crystal	space group	system	experiment	theory	remark	result
tetragonal dimanganese antimonide	-	-	a = 4.077, c = 6.545 Å (295 K, powder X-ray diffraction)	PBEsol	-	lattice constant a 3.856 Å; c-axis length 6.196 Å
Ca2CuO3	Immm	-	-	optB86b-vdW, Reuss's bound, as under hydrostatic pressure	-	bulk elastic modulus 115 GPa
delta-molybdenum mononitride	P6$_3$mc	-	-	vdW-DF3-opt2	-	total magnetic moment per atom 0.0 μB/atom
monoclinic copper(II) fluoride	-	-	-	HSEsol	in its own antiferromagnetic order	total magnetic moment per atom 0.0 μB/atom
chalcopyrite CuAlS2	I-42d	-	-	PBEsol	-	E$_{form}$ -0.8 eV per atom
C14 TiCr2	P63/mmc	-	bulk modulus = 159 GPa (C14)	AM05	-	bulk elastic modulus 213 GPa
RbAg2SbS4	P3221	-	-	vdW-DF-cx	-	theoretical direct band gap 0.67 eV
BaEr$_2$ZnO$_5$	Pnma	-	-	PBE+D3	-	E$_{form}$ -3.0 eV per atom
aluminium iodide	P2$_1$/c	-	formation enthalpy = -75.2 kcal/mol (298 K)	PET-OMat (a learned potential that was trained on PBE), at its own relaxed structure and not DFT's	-	E$_{form}$ -0.7 eV per atom
HoIr	Pm-3m	-	-	BLYP	4f moments left out	spin magnetic moment μ$_S$ on the iridium atom 0.00 μB
gadolinia	Ia$\bar{3}$	on the r2SCAN structure	band gap = 5.3 eV (approximate)	r2SCAN with independent particles and HSE06's gap, where absorption reaches 1 per μm	-	theoretical optical energy gap 5.36 eV
RDP (rubidium dihydrogen phosphate)	I$\bar{4}$2d	-	a = 7.606, c = 7.301 Å (KDP type, 298 K)	revTPSS	-	lattice constant a 7.685 Å; c-axis length 7.324 Å